| Compound | Symmetry | System | Method | Result | measured |
|---|---|---|---|---|---|
| AuTlO2 | R-3m | - | r2SCAN+rVV10 | theoretical band gap Eg 0.0 eV | - |
| cubic lanthanum aluminate | - | +3% (111) biaxial strain | GW (G₀W₀@PBE) | theoretical band gap Eg 4.5 eV | unstrained LaAlO3 (amorphous): band gap 5.6 eV |
| In3GaSe3S | P3m1 | -1.6% biaxial strain in the (0001) plane | PBE+D3(BJ) | lowest Γ-point phonon frequency excluding acoustic modes (imaginary reported as negative) 21.40 1/cm | - |
| Nb2Ti3HfN6 | P3m1, no. 156 | - | PBEsol | V/N 10 Å³/atom | - |
| SrCaRu2O6 | Imm2 | -0.75% uniaxial strain along [100] | PBEsol | magnetization M 0.4 μB per atom | - |
| Ge5Si9 | R3m | +1.5% uniaxial strain along [0001] | HSE06 | theoretical minimum direct band gap 1.579 eV | - |
| rock salt calcium sulfide | Fm-3m, no. 225 | - | PBE | V/N 23 Å³/atom | volume 23.03 Å³/atom (diffraction) |
| stannite-type CFTSe | - | +1.5% (001) biaxial strain | HSE03 | largest atomic spin magnetic moment 3.349 Bohr magnetons | - |